With DFT-HSE06, we obtain for Sr3Fe3TaSi2O14 in P321, #150 a computed smallest valence-to-conduction band separation at the same k-point of 4.35 eV and a computed SOC-corrected band gap of 4.14 eV.

Calculations on In17WMo3O36 in P1 with DFT-r2SCAN yield a formation energy per atom of -1.9 eV/atom.

Calculations on CaZrTi2O7 in P-1, #2 with DFT-HSE06 yield a computed smallest valence-to-conduction band separation at the same k-point of 4.69 eV.

Calculations on C49 HfSi2 in Cmcm with a learned potential, on slabs that it relaxed and DFT didn't yield an average surface energy of the equilibrium crystal shape from slabs relaxed with a machine-learned potential rather than DFT of 1.87 J/m^2, an area fraction of the dominant facet family in the Wulff shape (MLIP-relaxed slabs, no DFT relaxation) of 17 %, an equilibrium morphology flatness from MLFF-optimised slabs without DFT re-optimisation of 1.143, an elongation of the equilibrium crystal shape from slabs relaxed with a machine-learned potential rather than DFT of 1 and an equilibrium morphology sphericity (slabs optimised by ML potential, not by DFT) of 0.96.

Calculations on Pt5SnP in P4/mmm, #123 with DFT-r2SCAN yield a bulk modulus B0 of 220 GPa.

Calculations on BiAsO4 in I41/amd, #141 with DFT-r2SCAN yield a shear modulus G of 36 GPa and a Young's modulus E of 98 GPa.

With r²SCAN+rVV10, we obtain for FeTe in I-4m2, #119 (remark: the magnetic order is undecided) a net magnetic moment μ of 0.0 μ_B/atom.

Calculations on SrBe3O4 in P-62c, #190 with DFT-r2SCAN yield a computed bandgap of 4.6 eV.

In the lab, SrGeTeO6 (P312) shows a volume of 13.34 Å³/atom (diffraction). Calculations on SrGeTeO6 in P312 with DFT-HSE06 yield an atomic volume of 13 Å³ per atom.

Calculations on FeNiAs4 in P21/c, #14 with DFT-r2SCAN yield a computed bandgap of 0.0 eV.

With DFT-r2SCAN, we obtain for the (110) surface plane of Be8Cd8Sn16SbP31 in P1, #1 a specific surface energy of 0.8 J/m^2.

Calculations on a Rh atom occupying a P lattice site (RhP) in Cu2P7 in C2/m, #12 with the study of a defect (r²SCAN, against HSE06's band edges) yield a defect formation energy at mid-gap under the most favorable growth conditions of 2.34 eV.

With DFT-HSE06, we obtain for BiBO3 in P21/c, #14 a computed smallest valence-to-conduction band separation at the same k-point of 4.48 eV and a computed SOC-corrected band gap of 3.90 eV.

With DFT-r2SCAN, we obtain for a neutral missing Se atom (VSe) in Cs2Pd3Se4 in Fmmm, #69 (Se-rich limit) an E_f of 2.4 eV.

Calculations on ThSc2Co in Cmcm, #63 with r²SCAN+rVV10 yield a shear modulus G of 33 GPa and a Young's modulus E of 84 GPa.

With DFT-r2SCAN, we obtain for a neutral missing K atom (VK) in K4(CO3)2·3H2O in C2/c, #15 a net moment change per monovacancy (ΔM_vac) of 0.43 μ_B.

When K2S5 (P212121) is measured, the density is 2.128 g/cm³. With r²SCAN+rVV10, we obtain for K2S5 in P212121, #19 a density of 2.23 g/cm^3, an energy above the lowest-energy combination of other phases of -11 meV per atom and a cohesive energy of 3.18 eV/atom.

With DFT-HSE06, we obtain for Ba3SrO4 in Pm-3m, #221 a computed smallest valence-to-conduction band separation at the same k-point of 3.47 eV and a computed SOC-corrected band gap of 3.36 eV.

Calculations on the (20-21) surface plane of BaPd5 in P6/mmm, #191 with DFT-r2SCAN yield a work function of 3.7 eV.

With DFT-HSE06, we obtain for Ti7TcO8(SO4)8 in P1, #1 a computed bandgap of 3.0 eV.

Calculations on the (112) surface plane of ZnIn2SnN4 in I-42m, #121 with DFT-r2SCAN (remark: may be polar) yield a specific surface energy of 1.8 J/m^2.

Calculations on the (111) surface plane of BaSn2O3 in C2/c, #15 with band alignment (HSE06, as a correction to r²SCAN+rVV10) yield an energy difference EC − E(H⁺/H₂) at pH 7 (HSE06, vacuum scale) of 1.71 eV, a HSE06 driving force for water oxidation at pH 7 of -1.30 eV and a min(HER margin, OER margin) at pH = 7 (HSE06, most stable surface) of -1.30 eV.

With DFT-r2SCAN, we obtain for Ba2Sb2O7 in Imma a formation energy per atom of -2.2 eV/atom.

Calculations on Co on Si's site in SiB3 in Imma with r²SCAN, against HSE06's band edges yield a position of the defect's donor level below E_CBM of 1.81 eV, an energy of the defect's acceptor level (E_VBM = 0) of 1.12 eV and a distance of the deepest charge transition level from the closer band edge of 1.06 eV.

Calculations on orthorhombic Fe3B in Pnma with DFT-r2SCAN yield a computed bandgap of 0.0 eV.

Calculations on K2MgMo2O8·2H2O in P-1, #2 with r²SCAN+rVV10 yield a shear modulus G of 20 GPa and a Young's modulus E of 52 GPa.

Experiment gives Si (Fd-3m) a volume of 20.02 Å³/atom (diffraction). Calculations on diamond cubic Si in Fd-3m with DFT-r2SCAN yield an atomic volume of 20 Å³ per atom.

In experiments on La3Ni2B2N3 (I4/mmm), the volume is 14.38 Å³/atom (diffraction). With DFT-r2SCAN, we obtain for La3Ni2B2N3 in I4/mmm, #139 an atomic volume of 14 Å³ per atom.

With r²SCAN+U, we obtain for UTa2O7 in Imma, #74 a shear modulus G of 102 GPa and a Young's modulus E of 250 GPa.

With DFT-r2SCAN, we obtain for TaPd6In in P4/mmm, #123 an atomic volume of 16 Å³ per atom.

With the study of doping limits (r²SCAN+rVV10, against HSE06's band edges), we obtain for Hg3TeS2 in Cc an n-type doping limit (E_CBM − EF) of -0.84 eV and a p-type pinning level E_pin − E_VBM of 0.08 eV.

Calculations on RhSn3 in Cmce, #64 with DFT-r2SCAN yield an atomic volume of 22 Å³ per atom.